DFT results

Task: estimate the DFT-r2SCAN result for full-Heusler Pd<sub>2</sub>MgSb.
Answer: magnetic moment 0.00 μB/atom

Q: What does DFT-r2SCAN give for In<sub>5</sub>Hg<sub>6</sub> [P4/mmm]?
A: The volume is 26.2 Å³ per atom.

Q: What does r2SCAN+rVV10 give for GaYI [P-3m1]?
A: The D<sub>calc</sub> is 5.52 g/cc, the cohesive energy is 4.17 eV atom⁻¹ and the total density of states (TDOS) at E<sub>F</sub> is 0.209 per eV per atom.

Q: What does DFT-r2SCAN give for CaBeAs2 [I4/mmm]?
A: The volume is 19.1 Å³ per atom.

Q: What does DFT-r2SCAN give for antiperovskite AlLa<sub>3</sub>N [Pm-3m]?
A: The ρ(300 K) is 40.9 micro-ohm cm.

Q: What does r2SCAN+D4 give for BiThO3(IO3) [Pca21]?
A: The D<sub>calc</sub> is 8.35 g/cc and the E<sub>hull</sub> (compound itself excluded from the hull) is 11 meV/atom.

Q: What does linear response in PBEsol give for Nb<sub>5</sub>Zr<sub>2</sub> [I4/mmm]?
A: The electron-phonon coupling constant λ is 1.42.

Task: estimate the DFT-PBEsol result for CuBa [P6<sub>3</sub>/mmc] (compare: mixture).
Answer: volume calculated with the PBEsol functional 33.46 Å³ per atom and E<sub>form</sub> at the PBEsol level -0.035 eV atom⁻¹

Task: estimate the r2SCAN, of the electrons alone, at long wavelengths result for Na3LuF6 [R3].
Answer: n<sub>max</sub> − n<sub>min</sub> 0.006 and n 1.389

Q: What does r2SCAN with independent particles and HSE06's gap, at long wavelengths give for KLuO2 [R-3m] (gap: HSE06, wavelength: 589, thickness: 500)?
A: The long-wavelength refractive index (IPA) is 1.83 and the long-wavelength birefringence in the independent-particle approximation is 0.065.

Task: estimate the vdW-DF-cx result for Sb<sub>2</sub>OSe<sub>2</sub> [P2<sub>1</sub>/m].
Answer: enthalpy of formation -0.57 eV atom⁻¹

Task: estimate the r2SCAN+rVV10 result for NbO<sub>2</sub>Cl [Ama2].
Answer: static relative permittivity 14.7

Task: estimate the DFT-r2SCAN result for PdSrAsP [Amm2].
Answer: enthalpy of formation -0.93 eV atom⁻¹

Task: estimate the DFT-PBEsol result for Mg4Hf3TiRh8 [Pm-3m] (wavelength: 633, thickness: 10).
Answer: b* component in CIE L*a*b* color space -9, chroma 9, flat-surface absorptance averaged over the solar spectrum 42 %, light transmittance τ<sub>v</sub> of a layer of thickness 10 nm under daylight illumination 38 %, energy width of the hyperbolic regime 0.00 eV and difference in reflectivity between polarization directions at a wavelength of 633 nm 0 points

Task: estimate the DFT-r2SCAN result for LiIrIn2 [Fm-3m].
Answer: D<sub>calc</sub> 10.47 g/cc, E<sub>hull</sub> (compound itself excluded from the hull) -19 meV/atom and total density of states (TDOS) at E<sub>F</sub> 0.35 per eV per atom

Task: estimate the DFT-r2SCAN result for Hg<sub>3</sub>BaTe [P4/nmm].
Answer: volume 37.0 Å³ per atom

Task: estimate the r2SCAN+rVV10 result for Nd3TiAs5 [P63/mcm].
Answer: largest intraband plasma frequency 5.10 eV and plasma frequency ratio (largest/intermediate) 2.7

Task: estimate the DFT-PBEsol result for MgAl2S4 [I-42m].
Answer: enthalpy of formation -1.17 eV atom⁻¹

Q: What does at 0 K, r2SCAN give for ScBa<sub>2</sub>HO<sub>3</sub> [I4mm]?
A: The largest component of the clamped Pockels tensor is 3.29 pm/V, the clamped n³r along the optimal direction is 26.9 pm/V and the maximum clamped n³r/ε (ε along the applied field) is 1.60 pm/V.

Task: estimate the DFT-r2SCAN result for Sc<sub>3</sub>Dy<sub>2</sub>S<sub>6</sub> [C2/m].
Answer: smallest principal plasma frequency 3.84 eV, maximum plasma frequency over all directions 4.63 eV, r.m.s. velocity on the Fermi surface 5.86 10⁵ m/s, ρλ product 16.6 10⁻¹⁶ Ω m², ρλ figure of merit along the optimum axis 14.0 10⁻¹⁶ Ω m² and (ρλ)_max (worst axis) 20.0 10⁻¹⁶ Ω m²

Task: estimate the DFT-r2SCAN result for monoclinic Cu2SiS3 [Cc].
Answer: r2SCAN starting-point direct band gap 1.64 eV
Experiment gives it a band gap of 2.56 eV (powder).

Q: What does DFT-r2SCAN give for Si2O(PO4)2 [I4/m] (remark: without LO-TO splitting)?
A: The top zone-centre optical mode is 1284 cm^-1.

Q: What does DFT-r2SCAN give for AlGeF<sub>5</sub> [P2<sub>1</sub>]?
A: The magnetic moment is 0.00 μB/atom.

Q: What does perturbation theory for the dielectric response (r2SCAN) give for YCsTe<sub>2</sub> [P3m1]?
A: The optical dielectric constant entering the Fröhlich polaron model is 5.83.

Q: What does DFT-r2SCAN give for SnSrN<sub>2</sub> [R-3m]?
A: The magnetic moment is 0.00 μB/atom.

Task: estimate the DFT-r2SCAN result for Si<sub>2</sub>N<sub>2</sub>Te [Cmc2<sub>1</sub>].
Answer: enthalpy of formation -0.73 eV atom⁻¹

Q: What does r2SCAN+rVV10 give for CsGeCl3 [Cmc21]?
A: The calculated bandgap energy is 1.92 eV.

Q: What does DFT-r2SCAN give for Al<sub>2</sub>PdLi [Fm-3m]?
A: The smallest principal plasma frequency ħω_p is 7.27 eV, the flat-surface absorptance averaged over the solar spectrum is 34 %, the −ε<sub>1</sub>/ε<sub>2</sub> at 633 nm is 0.34, the reflectance (633 nm) is 32 %, the light transmittance τ<sub>v</sub> of a layer of thickness 10 nm under daylight illumination is 61 % and the difference in reflectivity between polarization directions at a wavelength of 633 nm is 0 points.

Q: What does HSE06+D3 give for NaKTe [Pnma]?
A: The volume is 31.0 Å³ per atom.
In experiments on it, the volume is 33.78 Å³/atom (diffraction).

Task: estimate the DFT-r2SCAN result for Mg2Zn2Si5P7 [P2].
Answer: magnetic moment 0.00 μB/atom

Task: estimate the DFT-r2SCAN result for O3-RhNaO<sub>2</sub>.
Answer: calculated min. direct gap 1.84 eV
Experiment gives it a band gap of 1.8 eV (298 K, UV-vis diffuse reflectance).

Q: What does DFT-r2SCAN give for ordered AgTe₀.₂₅Se₀.₂₅S₁.₅ [Cm]?
A: The volume is 23.0 Å³ per atom.